tetragonal Fe₅Pt₃Ni₂ (P4/mmm, No. 123), -4.5% biaxial strain in the (100) plane | revPBE | density of states within about 0.2 eV of the Fermi level: 0.798 states/eV per atom | spin polarisation near the Fermi level: -56.24 % | largest spin moment on one atom: 2.828 μB
monoclinic NaAgIn₂S₄ (C2/m, No. 12) | LDA (remark: doubtful: it includes the strain energy of another functional's geometry) | formation energy: -0.69 eV/atom
orthorhombic ordered Hf₀.₅Zr₀.₅O₂ (Pban, No. 50), -1% biaxial strain in the (100) plane | PBEsol | computed smallest direct gap: 4.236 eV
hexagonal La₂LuScO₆ (P6̄m2, No. 187) | PBEsol (remark: without LO-TO splitting) | highest zone-center phonon frequency: 645 cm-1
rhombohedral ordered In₀.₅GaAl₀.₅O₃ (R3, No. 146) | PBE0@PBE | computed smallest direct gap: 5.236 eV
orthorhombic Ba₂LaCu₂TlO₇ (Pmm2, No. 25) | WC (remark: doubtful) | density of states within about 0.4 eV of the Fermi level: 0.149 states/eV per atom
monoclinic ordered Sn₀.₅Ge₀.₅STe (Pm, No. 6) | PBE+D3(BJ) | shortest distance from S to its first shell of neighbours: 2.395 Å | longest distance from S to its first shell of neighbours: 2.602 Å
trigonal Sc₂Ge₂Te₅ (P3̄m1, No. 164) | LDA | mean electron effective mass: 0.57 m_e
cubic Si (silicon) (Ia3̄, No. 206) | LDA | volume: 17.6 Å³/atom; vs measured: volume 18.26 Å³/atom (diffraction)
rhombohedral SnPb₄STe₄ (R3m, No. 160) | revTPSS (remark: doubtful) | mean electron effective mass: 0.13 m_e
cubic FeTe (iron(II) telluride) (F4̄3m, No. 216) | HSE06 (remark: not the ground state) | computed band gap: 0.00 eV
triclinic RbK₃VO₄ (P1̄, No. 2) | PBE+U | formation energy: -2.01 eV/atom
rhombohedral ScGaAl₂O₆ (R3, No. 146) | PBE | volume: 9.8 Å³/atom
monoclinic ordered CuIn₀.₅Al₀.₅O₂ (P2/m, No. 10), +0.75% uniaxial strain along [010] | PBEsol | energy relative to the unstrained cell: 0.287 meV/atom | uniaxial stress, positive in tension: 1.270 GPa
AlB2-type CaGa2 (P6/mmm) | r2SCAN | density of states within about 0.2 eV of the Fermi level: 0.431 states/eV per atom | mean Fermi velocity: 5.970 10⁵ m/s
hexagonal MoReS₂Te₂ (P6̄m2, No. 187) | r2SCAN+D3(BJ)-ATM+SOC (remark: doubtful: it includes the strain energy of another functional's geometry) | formation energy: -0.30 eV/atom
tetragonal Re₂MoO₉ (P4/mmm, No. 123), +1.5% biaxial strain in the (110) plane | LDA | computed band gap: 0.00 eV
orthorhombic Ca₃SiSe (Imma, No. 74), -2% biaxial strain in the (001) plane | MACE-MPA-0+D3(BJ) (machine-learned potential) | volume: 28.6 Å³/atom
trigonal GeTiCSn (P3m1, No. 156), on the lattice of GeSiCSn | PBEsol | computed band gap: 0.00 eV
triclinic ordered Ba₀.₇₅Sr₀.₂₅MoO₄ (P1, No. 1) | r2SCAN (remark: doubtful) | mean electron effective mass: 2.55 m_e
tetragonal Sr₂MnCrO₆ (P4/mmm, No. 123) | PBE | density: 5.510 g/cm³ | mean distance to the nearest neighbour: 2.077 Å | lattice constant a: 3.835 Å | lattice constant c: 7.748 Å | mean distance from the Cr site to its 6 nearest neighbours: 1.924 Å
hexagonal ZrWN₂ (P6̄m2, No. 187) | PBE | volume: 11.3 Å³/atom
Fe2Ru3Ni3 (Pmmm), -2.4% uniaxial strain along [010] | PBEsol | volume: 11.7 Å³/atom
hexagonal VMo₂N₃ (P6̄m2, No. 187), +2.4% biaxial strain in the (11-20) plane, other dimensions held | LDA | density of states within about 0.4 eV of the Fermi level: 0.519 states/eV per atom